DFT results

At the r²SCAN level, VWN$_{3}$ (vanadium tungsten nitride) [Pca2$_{1}$] shows a calculated band gap of 0.49 eV.
According to r²SCAN, BeCN$_{2}$ [Pc] has a bulk modulus of 201 GPa.
At the r²SCAN level, V$_{4}$Nb$_{4}$Sr$_{5}$Na$_{3}$O$_{24}$ [P1] (remark: the magnetic order is undecided) shows a net moment of 0.12 μB per atom.
At the r2SCAN+U level, Sr$_{4}$MnO$_{6}$ (strontium manganese oxide) [R$\bar{3}$c] shows a volume of 14.4 Å³ per atom.
At the r²SCAN level, Bi2O3 [C2/c] shows an electronic permittivity by r2SCAN of 6.80.
At the r2SCAN+rVV10 level, TlH$_{3}$Br$_{4}$(21$\bar{3}$1) surface [R$\bar{3}$c] shows a surface energy of 0.16 J/m².
According to r2SCAN+rVV10, T2-Al$_{2}$MgC$_{2}$ has a volume of 11.3 Å³ per atom. Measurements on it find a volume of 11.49 Å³/atom (298 K, diffraction).
At the r²SCAN level, Ba2SrAl2N4 [Fmmm] shows a net moment of 0.00 μB per atom.
According to r²SCAN, the (10-14) surface of NaNbN2 [R-3m] has an ionization potential of 4.15 eV.
At the r2SCAN+rVV10 level, VCs$_{8}$As$_{14}$O$_{3}$F(111) surface [P1] (remark: perhaps lowered by a distortion) shows a surface energy of 0.19 J/m².
According to r2SCAN+U, NiInO$_{3}$ (nickel indium oxide) [R3] has an energy of formation of -1.33 eV per atom.
At the r2SCAN+U level, Cu$_{2}$FeF$_{6}$ (copper iron fluoride) [P$\bar{1}$] shows a density of 3.85 g/cm³.